Calculated properties

DyGaO3 in R3m by r²SCAN → density 7.50 g/cm³, energy above competing phases 101 meV/atom
(SF3)(BF4) in I-4, (130) slab by r²SCAN+rVV10 (remark: perhaps lowered by a distortion) → surface energy 0.1 J/m2
OsB2 in Pnma by HSE06 → theoretical band gap 0.9 eV; vs observed: OsB2 (orthorhombic, Pmmn): band gap 0 eV (metallic, no gap)
V2SiSe4 in Pnma by HSE06 → theoretical band gap 2.4 eV
PHF4 in Cmcm by r²SCAN+rVV10 → volume 12 Å³/atom
Zr6RuOs2 in I4/mmm, gap: HSE06, wavelength: 365, period: 100, width: 30, height: 150 by Meep, on r²SCAN → wire-grid extinction ratio at 365 nm 38.3 dB, wire-grid transmittance at 365 nm 65 %
gamma-FeO(OH) in Cmc21 by r²SCAN+rVV10 → shear modulus 49 GPa, Young's modulus 127 GPa
CsIn5(TeO3)4Br8 in P1 by r²SCAN+rVV10 → energy above competing phases 21 meV/atom
ThRu2B2 in Fddd by r²SCAN → density 10.19 g/cm³, energy above competing phases -51 meV/atom, cohesive energy 6.82 eV/atom, states at Fermi level 0.28 per eV per atom
Hg2CdS3 in C2 by r²SCAN → volume 24 Å³/atom
3C-SiC in F-43m by HSE06 with spin-orbit coupling where it matters, averaged at 300 K, over all directions → mean hole mass in HSE06 0.68 mₑ; vs observed: hole mass 0.45 m_e (3C)
Mg2Mn3O8 in R-3m by HSE06 → theoretical band gap 3.7 eV